Computed values

Q: What does DFT-r2SCAN give for AgO₂Tl [P6₃/mmc]?
A: The magnetic moment is 0.00 μ_B/atom.

Task: estimate the DFT-r2SCAN result for hexagonal indium manganite [P6₃cm].
Answer: formation energy -1.97 eV/atom

Q: What does rev-vdW-DF2 give for Bi₂CaTe₄ [R-3m]?
A: The calculated energy gap is 0.66 eV.

Q: What does r2SCAN+U give for Bi₂CoFeO₆ [Cm]?
A: The volume per atom is 13.3 Å³/atom.

Q: What does r2SCAN+rVV10 give for ClO₂F (chloryl fluoride) [P1]?
A: The magnetic moment is 0.00 μ_B/atom.

Task: estimate the DFT-r2SCAN result for Na₃SbS₄ (sodium tetrathioantimonate) [R3c].
Answer: density 2.79 g/cm³, ΔE vs. competing phases -15 meV/atom and cohesive energy of the solid 3.14 eV/atom

Task: estimate the DFT-PBE result for C14 Cr₂Ta.
Answer: magnetic moment 0.00 μ_B/atom

Q: What does DFT-r2SCAN give for BaCdPb [P-6m2]?
A: The volume per atom is 36.0 Å³/atom.

Task: estimate the DFT-r2SCAN result for AgSe₂Y [R-3m].
Answer: formation energy -1.40 eV/atom

Task: estimate the DFT-r2SCAN result for AuCsO₂ [Cmcm].
Answer: density 6.08 g/cm³, ΔE vs. competing phases -103 meV/atom and cohesive energy of the solid 3.31 eV/atom

Task: estimate the G0W0@r2SCAN (with r2SCAN's spin-orbit coupling added) result for Cd₂Se₃Tl [P1].
Answer: calculated minimum direct band gap (G0W0+SOC) 2.10 eV and calculated G0W0+SOC direct–fundamental gap difference 0.07 eV

Q: What does r2SCAN+rVV10 give for SeO2 [Ama2] (no spin)?
A: The volume per atom is 15.0 Å³/atom.
Measurements on SeO2 (P42/mbc) find a volume of 14.58 Å³/atom (139 K, diffraction).